DFT results

InGaO3 [No. 160] by HSE06 → computed band gap 3.12 eV [experiment: InGaO3 (β-Ga2O3 type, C2/m): band gap 3.3 eV (approximate)]
Bi2Se2S [No. 62] by vdW-DF-cx → volume 26.6 Å³ per atom
rh-In2O3 by r2SCAN → volume 12.8 Å³ per atom [experiment: volume 12.61 Å³/atom (diffraction)]
Lu2CrO6 [I-42m] by r2SCAN → bulk modulus 145 GPa
Ce3CmO8 [Pm-3m] by r2SCAN → energy of formation -3.54 eV per atom
Tl2InSe3 [No. 72] by r2SCAN+rVV10 → energy of formation -0.57 eV per atom
TmMgScCS2 [P3m1] by r2SCAN → shear modulus 78 GPa, Young's modulus 189 GPa
Hf6Tl4B3 [No. 164] by r2SCAN → energy of formation -0.40 eV per atom
Ac2MgHfS6(11-2) surface [No. 14] by r2SCAN+rVV10 → surface energy 0.85 J/m²
Ru4Zn2Si3 [No. 139] by r2SCAN → volume 12.8 Å³ per atom
CsCu5O3 [P-3m1] by r2SCAN+U+rVV10 → bulk modulus 52 GPa
ZrMnNi4 [No. 216] by r2SCAN → density 8.24 g/cm³, energy above competing phases -4 meV/atom, cohesive energy 4.98 eV/atom, states at Fermi level 0.62 per eV per atom